Q: What does PBEsol give for Hf4Co7Ge6 (Im-3m)?
A: The atomic volume is 13.7 Å3/atom.

Task: estimate the AM05 result for MgZnO2 (Pmn21).
Answer: atomic volume 12.0 Å3/atom

Q: What does PBE give for Sn2GeC2 (R3m)?
A: The atomic volume is 17.6 Å3/atom.

Task: estimate the LDA result for CaF2-type CoSi2 ((111) plane strained biaxially by -0.5%).
Answer: atomic volume 12.2 Å3/atom
In the lab, unstrained CoSi2 (Fm-3m) shows a volume of 12.87 Å³/atom (diffraction).

Task: estimate the PBE result for NdNi2Ge2 (I4/mmm).
Answer: atomic volume 17.1 Å3/atom

Q: What does SevenNet-0 (machine-learned potential) give for NbAs (I41md)?
A: The atomic volume is 18.0 Å3/atom.
Measurements on it find a volume of 17.39 Å³/atom (diffraction).

Q: What does PET-MAD-S 1.6 (machine-learned potential) give for Cs2GeCl6 (Fm-3m)?
A: The atomic volume is 30.6 Å3/atom.
As measured, it has a volume of 29.56 Å³/atom (diffraction).

Task: estimate the PET-OMAD-S (machine-learned potential) result for tausonite (SrTiO3) ([001] axis strained uniaxially by -3%).
Answer: atomic volume 11.6 Å3/atom
When unstrained SrTiO3 (Pm-3m) is measured, the volume is 11.91 Å³/atom (diffraction).